We ran the RPA on formation and cohesion (on PBEsol's orbitals) on Sr2AsF in Pmmn and found that its RPA cohesive energy is 3.90 eV atom⁻¹. When K2MnSiSe4 in #121 is calculated with DFT-r2SCAN, the magnetic moment is 0.00 μB per atom. When FeRuTe4 in #10 is calculated with DFT-r2SCAN, the calculated density is 8.32 g/cm^3, the decomposition energy (negative if stable) is 20 meV/atom and the E_coh is 3.56 eV atom⁻¹. We ran r2SCAN+U on AgWF8 in #11 and found that its formation enthalpy is -2.32 eV atom⁻¹. When Na2Mg2Si2O7 in #5 is calculated with DFT-r2SCAN, the calculated density is 2.60 g/cm^3, the decomposition energy (negative if stable) is 41 meV/atom and the E_coh is 5.47 eV atom⁻¹. When Sr2AlSbO6 in #63 is calculated with DFT-r2SCAN, the calculated density is 5.91 g/cm^3 and the E_coh is 5.43 eV atom⁻¹. When MnF2 (P42/mnm) is measured, the volume is 13.10 Å³/atom (diffraction). We ran HSE06+D3 on rutile MnF2 in P42/mnm and found that its atomic volume is 13.0 Å³ per atom. When Li5Ni8Al5O18 in #12 is calculated with r2SCAN+U, the highest magnetic moment on any atom is 1.65 μB, the μ_0M is 0.00 T and the energetic preference for ferromagnetism over the lowest-lying alternative ordering is -114 meV per magnetic atom.